Simulation summary

1. ZnGeN2 (R-3m, no. 166): DD-r2SCANH calculated band gap 2.08 eV; vs measured: ZnGeN2 (Pna21): band gap = 3.42 eV (powder)
2. MgCd2S2Se (I-4m2): GGA-PBEsol calculated band gap 1.31 eV
3. NaSbSe2 (R-3m), +1.5% biaxial strain in the (11-20) plane: GGA-PBEsol calculated band gap 0.54 eV; vs measured: unstrained NaSbSe2 (Fm-3m): band gap = 1.3 eV (298 K, approximate)
4. SrLaAg2Ga2 (P-3m1): r2SCAN meta-GGA calculated band gap 0.00 eV
5. KLi2As (R-3m, no. 166): r2SCAN0 calculated band gap 1.97 eV
6. Co2NiGe2 (R3m, no. 160), under 8 GPa: AM05 calculated band gap 0.00 eV
7. OsAs4 (C222_1, no. 20): DFT-LDA calculated band gap 0.29 eV
8. kotulskite (PdTe) (P6_3/mmc, no. 194), +1.2% (10-10) biaxial strain: DFT-LDA calculated band gap 0.00 eV; vs measured: unstrained PdTe (P63/mmc): band gap = 0 eV (a metal, no gap)
9. antiperovskite Sr3PbO (Pm-3m), -2% biaxial strain in the (110) plane: r2SCAN meta-GGA calculated band gap 0.00 eV
10. TaC2 (P6/mmm, no. 191), lattice parameters set to TaB2 values: MS1 calculated band gap 0.00 eV
11. foordite SnNb2O6, -3% (001) biaxial strain: DD-PBE0 calculated band gap 2.58 eV; vs measured: unstrained SnNb2O6 (C2/c): band gap = 2.3 eV
12. MgCdGe2P3As (P1), +4.5% uniaxial strain along [010], other dimensions held: rVV10 calculated band gap 0.64 eV